compound & symmetry & system & functional & remark & atomic volume [A^3/atom] & experimental value \\
\hline
CdSSe5Zn5 & P3m1 & -0.8% uniaxial strain parallel to [11-20] & Stillinger-Weber (force field) & - & 23.0 & - \\
C4Cl6 & C2/m & - & PET-MAD-S 1.6+D3(BJ) (machine-learned potential) & - & 25.2 & - \\
CO2 & R-3c & under an applied pressure of 1 GPa & rVV10 & - & 12.7 & CO2 (Pa-3) at ambient pressure: volume 14.82 Å³/atom (150 K, diffraction) \\
CoCu2Se3 & Pmmn & - & GGA-PBEsol & - & 16.9 & - \\
F6HgW & R-3m & - & r2SCAN meta-GGA & - & 19.7 & - \\
C8H12 & C2/c & under an applied pressure of 2 GPa & r2SCAN+D3(BJ) & - & 7.1 & C8H12 (C2/c) at ambient pressure: volume 8.51 Å³/atom (103 K, diffraction) \\
Nb2C & P-3m1 & +2.25% biaxial strain in the (10-10) plane & TM & - & 14.3 & - \\
Au3In & Pmmn & +1.5% equibiaxial strain in (001) & MACE-MPA-0 (machine-learned potential) & - & 19.2 & unstrained Au3In (Pmmn): volume 17.98 Å³/atom (diffraction) \\
As2In3Sb & Immm & +3% equibiaxial strain in (001) & HISS & - & 24.9 & - \\
NbS5SeSn2 & P3m1 & - & r2SCAN+rVV10 & - & 22.3 & - \\
AgAlGeS4 & C2 & - & PET-MAD-S 1.6 (machine-learned potential) & - & 22.7 & - \\
Ca3O8P2 & Cmce & - & r2SCAN meta-GGA & - & 12.7 & Ca3O8P2 (R-3m): volume 11.42 Å³/atom (diffraction) \\
As5BGa2In2 & Cm & +2% uniaxial strain parallel to [100] & MACE-MPA-0 (machine-learned potential) & - & 24.1 & - \\
fcc Sb & Fm-3m & - & vdW-DF3-opt1 & - & 26.9 & volume 24.49 Å³/atom (diffraction) \\
S6SnZr2 & P-3m1 & -2.4% equibiaxial strain in (0001) & rev-vdW-DF2 & - & 21.8 & - \\
Ta2MnAu9 & P4/mmm & - & HSE06 hybrid DFT & doubtful & 17.7 & - \\